{"compound": "α-OsP4", "space_group": "P21/c", "lab value": "band gap = 0.4 eV (r, CdP4 type, powder, 300 to 500 K, thermal gap, twice the resistivity activation energy, resistivity vs temperature)", "method": "HSE06", "theoretical band gap [eV]": 1.27}
{"compound": "KCuO", "space_group": "Cmcm", "method": "HSE06", "theoretical band gap [eV]": 2.56}
{"compound": "Cs2SBr4", "space_group": "P4/mmm, No. 123", "method": "HSE06", "theoretical band gap [eV]": 2.81}
{"compound": "HfMoNi6", "space_group": "P-6m2, No. 187", "method": "r2SCAN", "theoretical band gap [eV]": 0.00}
{"compound": "TaO2I", "space_group": "Cmcm, No. 63", "method": "HSE06", "theoretical band gap [eV]": 1.52}
{"compound": "ScTeBr", "space_group": "Pmmn", "method": "HSE06", "theoretical band gap [eV]": 1.15}
{"compound": "H5IO3", "space_group": "Pc, No. 7", "method": "r2SCAN+D4", "theoretical band gap [eV]": 2.32}
{"compound": "cubic rubidium hexafluorotitanate(IV)", "space_group": "Fm-3m, No. 225", "method": "r2SCAN+rVV10", "theoretical band gap [eV]": 5.65}
{"compound": "LiCdPS4", "space_group": "I-4, No. 82", "method": "HSE06", "theoretical band gap [eV]": 3.93}
{"compound": "Ca2PbI6", "space_group": "R-3m, No. 166", "method": "HSE06", "theoretical band gap [eV]": 3.33}
{"compound": "trilithium vanadate", "space_group": "P-43m, No. 215", "lab value": "Li3VO4 (Pmn21): optical gap = 3.87 eV (single crystal, UV-visible transmission edge)", "method": "HSE06", "theoretical band gap [eV]": 5.55}
{"compound": "Cs2RbNa2H5", "space_group": "I4/mmm", "method": "HSE06", "theoretical band gap [eV]": 3.70}
{"compound": "K3NaGe4", "space_group": "Cmcm, No. 63", "method": "r2SCAN", "theoretical band gap [eV]": 1.18}
{"compound": "PdICl", "space_group": "P21/c", "method": "HSE06", "theoretical band gap [eV]": 1.92}
{"compound": "La4O5Te", "space_group": "P-3m1, No. 164", "method": "HSE06", "theoretical band gap [eV]": 1.99}
{"compound": "Ba7Hf6TiO21", "space_group": "R-3, No. 148", "method": "HSE06", "theoretical band gap [eV]": 4.52}
{"compound": "KMg(CO3)F", "space_group": "P-6, No. 174", "method": "HSE06", "theoretical band gap [eV]": 7.01}
{"compound": "metaboric acid", "space_group": "Pmn2_1, No. 31", "method": "HSE06", "theoretical band gap [eV]": 7.90}
{"compound": "NaSrAs", "space_group": "Pnma", "method": "r2SCAN+rVV10", "theoretical band gap [eV]": 1.59}
{"compound": "Cs6O2Te", "space_group": "P31m, No. 157", "method": "r2SCAN+rVV10", "theoretical band gap [eV]": 1.80}
{"compound": "TlAlSe2", "space_group": "I4/mcm, No. 140", "method": "HSE06", "theoretical band gap [eV]": 1.07}
{"compound": "ZnGeTeO6", "space_group": "P312, No. 149", "method": "HSE06", "theoretical band gap [eV]": 3.93}
{"compound": "RbAgCrO4", "space_group": "P-3m1, No. 164", "method": "HSE06", "theoretical band gap [eV]": 3.52}
{"compound": "Cu2ZnBr2Cl2", "space_group": "Fmm2", "method": "HSE06", "theoretical band gap [eV]": 3.05}